Task: estimate the RPBE result for the (110) surface of BN (F-43m) (3.8 Å film).
Answer: theoretical smallest direct gap 0.733 eV
In experiments on BN (hexagonal (layered), P63/mmc), the smallest direct gap is 6.42 eV (film, 300 K, photocurrent excitation spectroscopy).

Q: What does hybrid DFT (HSE06) give for a 2D sheet of rhombohedral Sb₂Se₂Te (R-3m) (1 layer)?
A: The theoretical smallest direct gap is 1.354 eV.

Task: estimate the DFT-PBEsol result for a (10-10) slab of trigonal K₂Pb₂Si₂O₇ (P-3) (9.9 Å film).
Answer: theoretical smallest direct gap 3.285 eV

Q: What does optB88-vdW give for 3C-silicon carbide?
A: The theoretical smallest direct gap is 4.693 eV.
As measured, it has a smallest direct gap of 6.0 eV (cubic, 300 K).

Task: estimate the DFT (LDA) result for a 2D sheet of 3R-molybdenum diselenide (1 layer).
Answer: theoretical smallest direct gap 1.541 eV
In experiments on bulk MoSe2 (P63/mmc), the smallest direct gap is 1.54 eV (spectroscopic ellipsometry).

Q: What does HSE06@PBE give for a (010) slab of monoclinic ZnSnAsP (Cc) (4.1 Å film)?
A: The theoretical smallest direct gap is 1.971 eV.

Task: estimate the DFT (LDA) result for a (10-10) slab of NiAs-type magnesium telluride (P6₃/mmc) (14.7 Å film).
Answer: theoretical smallest direct gap 1.509 eV
Experimentally, bulk MgTe (F-43m) has a band gap of 3.6 eV.

Task: estimate the rev-vdW-DF2 result for a sheet of gamma-InSe (R3m) (3 layers).
Answer: theoretical smallest direct gap 0.762 eV
In the lab, bulk InSe (rhombohedral, R3m) shows a smallest direct gap of 1.35 eV.

Q: What does RPBE give for monoclinic sodium metathioborate (NaBS₂) (P2₁/c)?
A: The theoretical smallest direct gap is 2.112 eV.

Task: estimate the HSE06@PBE result for orthorhombic MgCdZn₂O₄ (Amm2).
Answer: theoretical smallest direct gap 2.294 eV

Q: What does DFT (LDA) give for a (001) slab of B1 lead sulfide (8.9 Å film)?
A: The theoretical smallest direct gap is 0.828 eV.
As measured, bulk PbS (rocksalt, Fm-3m) has a smallest direct gap of 0.41 eV (300 K).

Task: estimate the rSCAN result for a (10-10) slab of wurtzite aluminum arsenide (P6₃mc) (10.4 Å film).
Answer: theoretical smallest direct gap 2.080 eV
In the lab, bulk AlAs (F-43m) shows a smallest direct gap of 3.01 eV (300 K).